Computed values

- rocksalt europium monoselenide: r2SCAN+D3 mean atomic volume 28.1 Å³/atom; vs measured: volume = 29.66 Å³/atom (diffraction)
- demicheleite-(Br) (bismuth thiobromide): optB86b-vdW a-axis lattice constant 8.207 angstrom, unit-cell edge length b 4.061 angstrom, unit-cell edge length c 9.825 angstrom; vs measured: a = 8.155, b = 4.064, c = 9.86 Å (powder X-ray diffraction, on the paper's own axes)